{"formula": "CuO(101) surface", "sg": "No. 131", "case": "slab thickness = 10.1 Å", "xc": "PBEsol", "average nearest-neighbor distance [Å]": 1.873, "separation of the film's two opposite outermost atomic planes [Å]": 8.586, "shortest interatomic distance d_min [Å]": 1.822}
{"formula": "ordered Zn0.5Cd0.5Te", "sg": "No. 115", "xc": "PBE", "average volume per atom [Å³ per atom]": 32.5}
{"formula": "NbP", "sg": "I41md", "case": "(110) surface, 7.0 Å film", "xc": "PBEsol", "surface energy [J/m²]": 2.52}
{"formula": "nantokite (CuCl)", "xc": "LDA", "calculated E_g [eV]": 0.53, "lab value": "band gap = 3.4 eV"}
{"formula": "ordered PtGe0.5Si0.5", "sg": "No. 11", "xc": "PET-OMAD-S (machine-learned potential)", "bulk modulus B_0 [GPa]": 171}
{"formula": "Ge2SSe", "sg": "P21/m", "xc": "LDA", "electron effective mass [mₑ]": 0.25}
{"formula": "TiP-type HfP", "xc": "LDA", "density of electronic states g(E) within roughly 0.4 eV on either side of the Fermi level [states/eV per atom]": 0.284}
{"formula": "MnFeTe2(11-20) surface", "sg": "No. 164", "case": "slab thickness = 6.1 Å", "xc": "PBEsol", "calculated E_g [eV]": 0.00}